Computed values

Task: estimate the vdW-DF-cx result for Al5As4Sb (space group Imm2) (remark: doubtful: it includes the strain energy of another functional's geometry).
Answer: formation energy -0.4 eV/atom

Task: estimate the MACE-MPA-0 (machine-learned potential) result for Ti6ZnSn (space group P4/mmm) (-3% uniaxial strain along [001], other dimensions held).
Answer: energy relative to the unstrained cell 5.974 meV/atom and uniaxial stress, positive in tension -3.814 GPa

Task: estimate the HSE06 result for Ag3I2ClBr6 (space group C2/m).
Answer: calculated band gap 1.3 eV

Task: estimate the r2SCAN result for ZrTe (space group Fm-3m).
Answer: volume 25 Å³/atom
Measurements on ZrTe (P-6m2) find a volume of 23.68 Å³/atom (diffraction).

Task: estimate the PBEsol result for Hf4MnCu (space group P4/mmm) (+1% uniaxial strain along [100], other dimensions held).
Answer: mean distance to the nearest neighbour 2.769 Å, shortest distance from Cu to its first shell of neighbours 2.821 Å and longest distance from Cu to its first shell of neighbours 3.185 Å

Task: estimate the HSE06+D3 result for Ga4Al4Te3SeS4 (space group P3m1) (-4.5% uniaxial strain along [11-20]).
Answer: calculated band gap 1.1 eV

Q: What does TPSS give for MgV3N (space group Pm-3m) (remark: doubtful)?
A: The formation energy is -0.3 eV/atom.

Q: What does PBEsol give for Ru2PtAl3 (space group P4/mmm)?
A: The density of states within about 0.2 eV of the Fermi level is 0.492 states/eV per atom.

Task: estimate the SevenNet-l3i5 (machine-learned potential) result for Al4SiO4 (space group Cmc21).
Answer: formation energy -2.0 eV/atom

Task: estimate the r2SCAN result for LiTiPb2O6 (space group I4/m).
Answer: formation energy -1.7 eV/atom

Task: estimate the PET-OMat-S (machine-learned potential) result for FeNi5 (space group P4/mmm) (+1% biaxial strain in the (001) plane).
Answer: energy relative to the unstrained cell 1.506 meV/atom and mean in-plane stress, positive in tension 2.152 GPa

Q: What does PBEsol give for Rh5Co (space group P4/mmm) (-1% uniaxial strain along [001])?
A: The net magnetic moment is 0.0 μB/atom.

Task: estimate the SCAN result for TiZrTaSe6 (space group P3m1) (+3% biaxial strain in the (0001) plane).
Answer: density of states within about 0.2 eV of the Fermi level 0.423 states/eV per atom

Q: What does PBEsol give for Sc2BC2 (space group I4/mmm)?
A: The density of states within about 0.2 eV of the Fermi level is 0.366 states/eV per atom.

Task: estimate the HSE06 result for InGa3Al4N8 (space group P3m1) (+2.25% uniaxial strain along [0001], other dimensions held).
Answer: mean distance to the nearest neighbour 1.933 Å, shortest distance from Al to its first shell of neighbours 1.889 Å and longest distance from Al to its first shell of neighbours 1.932 Å

Task: estimate the SevenNet-0 (machine-learned potential) result for Sc2V3Rh (space group R-3m) (remark: without LO-TO splitting).
Answer: highest zone-center phonon frequency 265 cm-1